First-principles data

compound; space group; case; functional; remark; result; experiment
Sc₄AuZnGa₂; R3̄m, no. 166; -; r2SCAN meta-GGA; -; "lattice parameter along the a axis 4.742 angstrom; lattice parameter c 23.26 angstrom"; -
ZrTiSe4; P2/m; -; HSE06 hybrid DFT; doubtful: the average over energy may be far from the value at the Fermi level itself, and can even change the other way; electronic DOS in a window of about ±0.4 eV centered on the Fermi energy 0.055 states/eV per atom; -
Ta₂NbB₆; P3̄1m, no. 162; neutral point defect V_Ta, 27-atom supercell, elemental reference states; HSE06 hybrid DFT; doubtful: it includes the strain energy of another functional's geometry; E_form 1.09 eV; -
ordered In₂S₁.₅Se₁.₅; C2, no. 5; -; PET-MAD-S 1.6 (machine-learned potential); -; V/N 24.0 Å³/atom; -
D024 TiPd3; P63/mmc; Mn substituting for Pd (site 2 of 2), 1 in 36; r2SCAN meta-GGA; -; "electronic DOS in a window of about ±0.4 eV centered on the Fermi energy 0.480 states/eV per atom; spin polarisation of the electronic states near the Fermi level -24.81 %; total magnetization of the cell 2.854 Bohr magnetons; maximum site-projected spin moment 4.008 Bohr magnetons"; -
Ti3Mo3PtAl; R3; Cd substituting for Al, 1 in 4; r2SCAN+SOC; doubtful: it includes the strain energy of another functional's geometry; substitution energy 1.60 eV; -
Ga₄Al₄P₇As; Cm, no. 8; point defect C_P (site 6 of 7), 1 in every 21 substituted; DFT-LDA; doubtful: it includes the strain energy of another functional's geometry; substitution energy 2.49 eV; -
Ta2Ru3Co3; P-4m2; Zr substituting for Ta (next to 8 Co and 4 Ru), 1 in 8; rev-vdW-DF2; doubtful: it includes the strain energy of another functional's geometry; substitution energy 0.33 eV; -
K₂CuO₂; -; (110) slab, ~11 Å thick, indexed on the ordered crystal's axes, outermost Cu replaced by Hg; HSE06 hybrid DFT; doubtful; electron affinity χ 2.90 eV; -
Sr₃Ca₃As₄P₂; P6̄2m, no. 189; point defect Ge_P, 1 in every 6 substituted; DFT (PBEsol); -; calculated energy gap between occupied and unoccupied states 0.000 eV; -
Ta₅Nb₄Pt; P4/mmm, no. 123; -; vdW-DF-cx; -; electronic DOS in a window of about ±0.2 eV centered on the Fermi energy 1.090 states/eV per atom; -
Pt₂In₃; P3̄m1, no. 164; point defect Hf_In (6-fold site), 1 in every 18 substituted; r2SCAN+rVV10; -; electronic DOS in a window of about ±0.4 eV centered on the Fermi energy 0.254 states/eV per atom; -
WO3; Pm-3m; -; r2SCAN meta-GGA; -; "lattice parameter along the a axis 3.808 angstrom; calculated density 6.973 g/cm3; ⟨dNN⟩ 1.904 angstrom; mean O–neighbor distance (2 nearest neighbors) 1.904 angstrom"; "a = 3.772 Å (powder); WO3 (P21/c): density = 7.16 g/cm³ (crystalline, approximate)"
A15 V₃Si; -; point defect Ni_V, 1 in every 24 substituted; HSE06 hybrid DFT; -; electronic DOS in a window of about ±0.4 eV centered on the Fermi energy 0.747 states/eV per atom; -
alpha-MoB₂; P6/mmm, no. 191; point defect N_B, 1 in every 16 substituted; BEEF-vdW; -; electronic DOS in a window of about ±0.4 eV centered on the Fermi energy 0.450 states/eV per atom; -
Mg₃HfTi₂N₆(010) slab; C2/m, no. 12; film thickness 9.2 Å; optB88-vdW; -; ionization energy 4.43 eV; -